First-principles data

| formula | space group | method | volume [Å³ per atom] | observed |
|---|---|---|---|---|
| orthorhombic La-Ru compound La2Ru | Pnma | r²SCAN | 27.9 | - |
| rhombohedral Y2Te3 (diyttrium tritelluride) | R-3m | r²SCAN | 36.0 | - |
| triclinic AgIn3Te2Se3 | P1 | r²SCAN+rVV10 | 30.6 | - |
| orthorhombic CaPbSb2O7 | Imma | r²SCAN | 13.3 | - |
| hexagonal Ga6Sb4O15 | P63mc | r²SCAN | 13.6 | - |
| PdPtIn2 | Fm-3m | r²SCAN | 17.6 | - |
| monoclinic palladium hafnium nitride (PdHf11N16) | P2 | r²SCANh | 11.0 | - |
| tetragonal Na-Li-Ni-Ga compound NaLiNi3Ga5 | P4/nmm | r²SCAN+rVV10 | 13.7 | - |
| tetragonal Sr5Ir4As4Cl2F4 | I4/mmm | r²SCAN+rVV10 | 18.8 | - |
| monoclinic zirconium tin oxide (ZrSn2O4) | P21/c | HSE | 17.4 | - |
| tetragonal thulium digermanate | - | r²SCAN | 12.6 | volume 12.78 Å³/atom (diffraction) |
| rhombohedral GeSi4As | R-3m | r²SCAN+D4 | 20.6 | - |
| orthorhombic BaSrCa5Bi2SiO6 | Cmcm | r²SCAN | 21.2 | - |
| triclinic Sb4(AsN2)(N3)11 | P1 | r²SCAN+rVV10 | 14.8 | - |
| SrCaCuO2I2 | P4nc | r²SCAN+U+rVV10 | 23.3 | - |
| orthorhombic Ti-Pd compound TiPd2 | Immm | r²SCAN | 15.2 | - |
| Mn16TeSe15 | I-43m | HSE | 26.2 | - |
| monoclinic lanthanum niobium oxide (La3Nb8O24) | C2/m | r²SCAN | 14.0 | - |
| monoclinic AsO (arsenic monoxide) | P21/c | r²SCAN+rVV10 | 16.4 | - |
| ZrWTeO8 | P2 | r²SCAN | 12.6 | - |
| tetragonal sodium lithium aluminum telluride (NaLiAl2Te4) | I-42m | r²SCAN+rVV10 | 31.6 | - |
| rhombohedral CaAu(BF4)F6 | R-3 | r²SCAN+rVV10 | 12.7 | - |
| monoclinic Tm2OS2 | P21/c | r²SCAN+rVV10 | 18.1 | - |
| rhombohedral lutetium bismuth oxide (LuBiO3) | R3c | r²SCANh | 15.3 | - |